Simulation summary

| Formula | Space group | Case | observed | Functional | Volume [Å³/atom] |
|---|---|---|---|---|---|
| LiMn2F7 (lithium manganese fluoride) | C2/c | - | - | r2SCAN+U | 11.4 |
| Cs2HgSnSe4 (cesium mercury tin selenide) | I-42m | - | - | r2SCAN | 34.3 |
| Ti4BeN2 | Cmcm | - | - | r2SCAN | 11.6 |
| Li2NbH6 (lithium niobium hydride) | P-62m | - | - | r2SCAN | 7.4 |
| BaRh2Si9 (barium rhodium silicide) | C2/c | - | - | r2SCAN | 17.3 |
| ε-copper(I) antimonide | - | - | - | r2SCAN | 14.6 |
| K3V3O8 (potassium vanadium oxide) | P-3m1 | - | - | r2SCAN+U | 14.5 |
| SrLa2Ta2N6 (strontium lanthanum tantalum nitride) | I4/mmm | - | - | r2SCAN | 15.4 |
| chalcopyrite CuBS2 | - | - | - | r2SCAN | 14.1 |
| C1 Hf2 Sb1 | P63/mmc | - | - | optB86b-vdW | 17.2 |
| BaCu2Te2 (barium copper telluride) | Pnma | - | - | r2SCAN+rVV10 | 25.3 |
| ordered Sc0.25Al0.75N | Amm2 | - | - | r2SCAN | 11.4 |
| CuV6O15 (copper vanadium oxide) | Cm | - | - | r2SCAN+U | 12.0 |
| RbSrCl3 | R-3 | - | - | r2SCAN+rVV10 | 35.2 |
| C1 Sb1 Ti3 | Imma | - | - | r2SCAN | 15.1 |
| B1 Li1 O4 Si1 | I-4 | - | volume 9.29 Å³/atom (diffraction) | r2SCAN0 | 9.2 |
| Ni2PtGa | P4/mmm | no spin | - | r2SCAN | 12.4 |
| ordered AuI1.5Br0.5 | P-1 | - | - | r2SCAN+rVV10 | 35.0 |
| disilver dichromate (Ag2Cr2O7) | P-1 | - | volume 13.74 Å³/atom (diffraction) | r2SCAN | 13.3 |
| ScMn6AlGe5 (scandium manganese aluminum germanide) | P-6m2 | - | - | r2SCAN | 14.3 |
| K3Mg2Cl7 | I4/mmm | - | - | r2SCAN | 26.0 |
| tungsten sulfide selenide (WSeS) | P-3m1 | - | - | vdW-DF3-opt2 | 19.1 |
| Sr2Nb5O9 (strontium niobium oxide) | P4/mmm | - | volume 12.90 Å³/atom (293 K, diffraction) | r2SCAN | 13.0 |
| YMoC2 | Pnma | - | - | PBEsol | 12.7 |
| CuGePSe | R3m | - | - | r2SCAN | 20.3 |
| tantalum monoarsenide (TaAs) | I41md | - | - | r2SCAN | 17.3 |
| SrLaAu3 intermetallic | Cmcm | - | - | PBEsol | 25.9 |
| Ca6MnN5 | P63/mcm | - | - | r2SCAN | 17.0 |
| LaCoSb3 (lanthanum cobalt antimonide) | Pbcm | - | - | r2SCAN | 24.7 |
| CsSc2Cl7 (cesium scandium chloride) | P21/m | - | - | r2SCAN+rVV10 | 27.6 |
| copper(II) metavanadate (CuV2O6) | P-1 | - | - | r2SCAN+U | 12.3 |
| ZnIn2SnN4 | I-42m | - | - | r2SCAN | 14.5 |